Computed values

NiSi₃P₄ (space group I-42m) (biaxially strained by +1.5% in the (110) plane) was studied in DFT-LDA, where its computed smallest direct gap equals 0.325 eV. Sn₄S₇Se (space group Pm) was studied in HSE06@PBE, where its computed smallest direct gap equals 1.558 eV. Within PBE+D3(BJ), In₂PBr (space group R3m) is found to have a computed smallest direct gap of 1.219 eV. Within HSE06@PBE, BaCaZr2O6 (space group P4/mmm) (on the lattice of SrCaZr2O6) is found to have a computed smallest direct gap of 5.492 eV. Na₂Si₂O₅ (space group P4/mmm) (biaxially strained by +1% in the (100) plane) was studied in HSEsol, where its computed smallest direct gap equals 4.544 eV. Ba₃WS₆ (space group Fm-3m) was studied in GGA-PBE (remark: doubtful: the gap is so narrow that the bands may be crossed or inverted), where its computed smallest direct gap equals 0.169 eV. Within HSE06@PBE, Bi₄O₄Cl₃Br (space group Amm2) is found to have a computed smallest direct gap of 3.430 eV. Within GW (G0W0 from PBE), ZrGeO4 (space group Cmmm) is found to have a computed smallest direct gap of 3.021 eV. BeZnSe₂ (space group P3m1) (+4.5% shear deformation between [1-100] and [0001]) was studied in HSE06@PBE, where its computed smallest direct gap equals 3.306 eV. Within HSE06@PBE, alpha-BiB3O6 (space group C2) is found to have a computed smallest direct gap of 5.741 eV. Within GW (G0W0 from PBE), GaAl3N4 (space group P-4m2) is found to have a computed smallest direct gap of 4.718 eV. Measurements on Al0.75Ga0.25N (alloy, wurtzite, P63mc) find a band gap of 5.25 eV (film, 300 K, deep-UV photoluminescence). Mg₆SSe₄Te (space group P3m1) was studied in HSE06 hybrid DFT, where its computed smallest direct gap equals 2.289 eV. Within r2SCAN meta-GGA, Ge₃Si₇ (space group I-4m2) is found to have a computed smallest direct gap of 0.599 eV. Within HSE06@PBE, Li2TaNbO6 (space group R-3) is found to have a computed smallest direct gap of 4.844 eV. cubic Rb₃Bi was studied in DFT-LDA (remark: doubtful: the gap is so narrow that the bands may be crossed or inverted), where its computed smallest direct gap equals 0.326 eV. Within HSE06 hybrid DFT, Cu2ScAlO4 (space group P-3m1) is found to have a computed smallest direct gap of 3.793 eV. Within HSE06@PBE, LiH₂N (space group P4₂/ncm) is found to have a computed smallest direct gap of 4.881 eV. Hf₂SSe₃ (space group P3m1) (biaxially strained by -1% in the (0001) plane) was studied in r2SCAN+rVV10, where its computed smallest direct gap equals 1.552 eV. Experiment gives unstrained Hf2SSe3 (alloy, P-3m1) a band gap of 1.35 eV (300 K, optical absorption edge). Sc₂InN₃ (space group P-3m1) (biaxially strained by +1% in the (0001) plane) was studied in HSEsol, where its computed smallest direct gap equals 3.381 eV. Within HSE06@PBE, Ta2O5 (space group C2/m) (+0.8% uniaxial strain along [010]) is found to have a computed smallest direct gap of 5.105 eV. In experiments on unstrained Ta2O5 (Amm2), the band gap is 4.0 eV (powder, diffuse reflectance). NaSbF₆ (space group Fm-3m) (uniaxial [110] strain of +1.6%, laterally clamped) was studied in PBE0@PBE, where its computed smallest direct gap equals 8.193 eV. Zr₂Sn₂S₇Se (space group P3m1) was studied in RPBE, where its computed smallest direct gap equals 1.086 eV. Cd₃HgSe₂Te₂ (space group Pmm2) (biaxially strained by -3% in the (001) plane) was studied in GGA-PBE (remark: doubtful: the gap is so narrow that the bands may be crossed or inverted), where its computed smallest direct gap equals 0.089 eV. MgZnW₂O₈ (space group P2) was studied in GGA-PBEsol, where its computed smallest direct gap equals 3.158 eV.